First-principles data

Formula & Symmetry & System & experimental value & Functional & Remark & Computed band gap [eV] \\
\hline
ScGaN$_{2}$ & R-3m & - & - & PBE0 & - & 3.38 \\
MgCdZn8Se10 & P3m1 & +3% biaxial strain in the (10-10) plane & - & HSE06@PBE & - & 1.56 \\
Zn$_{4}$S$_{3}$Se & Pm & - & - & HSE06@PBE & - & 2.92 \\
In$_{2}$Ga$_{2}$Se$_{3}$Te & P3m1 & - & - & HSE03 & - & 0.49 \\
Ti$_{4}$S$_{3}$Se$_{4}$Te & P3m1 & - & - & GFN1-xTB (tight binding) & doubtful: it relaxed to a cell whose proportions differ from the given one's by over 8% & 0.00 \\
cubic Ba$_{2}$BiTaO$_{6}$ & Fm-3m & [111] axis strained by +3%, remaining dimensions unchanged & Ba2BiTaO6 (R-3): band gap 3.2 eV (film, 40 nm, optical absorption) & HSE06@PBE & - & 3.65 \\
InScSeTe$_{2}$ & R3m & - & - & rVV10 & doubtful: the gap is so narrow that the bands may be crossed or inverted & 0.03 \\
Cd$_{5}$STe$_{4}$ & R3m & - & - & DFT-PBEsol & - & 0.17 \\
Mg2GeSiN4 & P21 & -0.5% biaxial strain in the (010) plane & - & PBE0@PBE & - & 5.63 \\
HfPtS$_{4}$ & P2/m & ε$_{biax}$ = +1.2% in the (100) plane & - & DFT (LDA) & - & 0.56 \\
GeSi2O6 & C222 & +0.8% biaxial strain in the (001) plane & - & DFT-PBE & - & 4.68 \\
MnVP$_{2}$ & Pmn2$_{1}$ & -2% uniaxial strain parallel to [100] & - & AM05 & - & 0.00 \\
tetragonal BaTiO$_{3}$ & P4mm & - & band gap 3.3 eV (n-type) & LDA (VWN) & - & 1.72 \\
Cd$_{2}$Zn$_{6}$S$_{6}$TeSe & Pm & ε$_{biax}$ = +3% in the (100) plane & - & HSE06@PBE & - & 1.37 \\
TiS$_{2}$ & Fm-3m & lattice fixed to that of ZrS$_{2}$ & unstrained TiS2 (1T, P-3m1): band gap 0.17 eV & DFT-r2SCAN & - & 0.00 \\
HfNbCN & R3m & ε$_{biax}$ = +4.5% in the (0001) plane & - & DFT-r2SCAN & - & 0.00 \\
VSe2 & - & sheet, +1.6% biaxial strain in its plane & - & DFT-HSE06 & not the ground state & 0.00 \\
γ-GaSe & - & - & band gap 2.0 eV & HSEsol & doubtful: the step to a band edge, which was taken from another method's bands, may not hold here & 1.45 \\
YScAlN$_{3}$ & C2/m & - & - & LAK & - & 1.12 \\
GeSi$_{5}$ & Cm & ε$_{biax}$ = +2.4% in the (001) plane & - & PBE0@PBE & - & 1.55 \\
BaZrO$_{2}$F$_{2}$ & R3m & - & - & HSE06@PBE & - & 6.10 \\
D03 Fe$_{3}$Ga & Fm-3m & ferromagnetic & - & LDA (VWN) & - & 0.00 \\
Nb$_{3}$VN$_{4}$ & Pm-3m & - & - & WC & - & 0.00 \\
TiSi$_{2}$GeO$_{8}$ & P-1 & P = 12 GPa & - & GW (G₀W₀@PBEsol) & - & 4.05 \\
In$_{2}$GaAlAs$_{4}$ & Pmm2 & +2.4% shear, axes [100] and [001] & - & DFT-PBE & doubtful: the gap is so narrow that the bands may be crossed or inverted & 0.08 \\
4H-SiC & - & P63mc symmetry prior to optimization & band gap 3.26 eV (4H, indirect) & DFT-r2SCAN & - & 2.60 \\
B1 PbTe & - & - & band gap 0.3 eV (298 K) & GW (G₀W₀@PBEsol) & - & 1.05 \\
Sn2Si3C4Ge & R3m & +1% biaxial strain in the (0001) plane & - & DFT-PBEsol & - & 0.00 \\
WHf$_{2}$SnS$_{8}$ & C2/m & - & - & TPSS & - & 0.00 \\
HfTiO$_{4}$ & P6$_{3}$ & lattice fixed to that of GeTiO$_{4}$ & HfTiO4 (orthorhombic, Pbcn): optical gap 3.42 eV (film, annealed, indirect allowed transition, XPS Hf:Ti 0.38:0.62, optical absorption) & PBE+U & - & 4.76 \\
MgTiO$_{3}$ & P4mm & P = 5 GPa & MgTiO3 (R-3) at ambient pressure: band gap 3.7 eV (298 K) & PBE+U & - & 3.00 \\
Bi6Se2Te7 & C2/m & - & - & r²SCAN+D3(BJ) & - & 0.75 \\